* C5H12N2S (space group P2_1/c, no. 14), under 1 GPa pressure: rVV10 volume 8.2 Å^3/atom; vs experiment: C5H12N2S (P21/c) at ambient pressure: volume = 9.82 Å³/atom (293 K, diffraction)
* intermetallic W2Mo3Ni (space group Cm, no. 8): TASK near-Fermi-level density of states (DOS, window half-width ≈ 0.2 eV) 0.738 states/eV per atom
* intermetallic BaY2Hg4 (space group Immm, no. 71): r2SCAN enthalpy of formation -0.56 eV per atom
* cesium potassium molybdenum fluoride Cs2KMoF6 (space group Fm-3m, no. 225): optPBE-vdW Poisson's ratio from the Hill-averaged bulk and shear moduli 0.289, vL (polycrystal) 3.781 km s⁻¹, isotropic aggregate VS 2.059 km s⁻¹, θD from the mean sound velocity 251.6 K